Calculated properties

charge-neutral VV in 3C-SiC with one germanium atom each in the side and back positions at an applied strain of (0, +2, −2)% was studied in r2SCAN energies of spin-polarised determinants, where its singlet–triplet splitting E(singlet) − E(triplet) equals 0.17 eV.
Within DFT-HSE06, CsSbO₃ (R3̄) is found to have a calculated Eg of 4.1 eV.
Within DFT-HSE06, PbBiTcO₇ (P3̄) is found to have a calculated smallest valence-to-conduction band separation at the same k-point of 3.17 eV.
Within r2SCAN+rVV10, Mg(OH)₂ (R3̄m) is found to have a calculated Eg of 4.9 eV.
Within VASP (PBEsol with hybrid band edges), GaN doped to 10^15 cm⁻³ with magnesium, grown at 900 °C in 10^0 bar of hydrogen with the anion chemical potential a fraction 1 of the way from the anion-poor to the anion-rich limit, and subsequently annealed at 850 °C (remark: hydrogen from H2 or its compound with the anion, whichever gives it the lower chemical potential) is found to have an acceptor binding energy of 0.529 eV.
CaHBr (P4/nmm) was studied in DFT-r2SCAN, where its ΔEf equals -1.5 eV/atom.
Within VASP (PBEsol with hybrid band edges), CuScO2, doped with 10^20.4 cm⁻³ Ca, grown at 950 °C with anion share 0.6 and copper share 1 (remark: in holes, at the solubility limit) is found to have a log10 of the maximum achievable doping in cm⁻³ of 18.39.
Within r2SCAN+rVV10, SrAuBi (P4/nmm) is found to have an atomic volume of 30 Å³ per atom. When SrAuBi (P63/mmc) is measured, the volume is 28.80 Å³/atom (diffraction).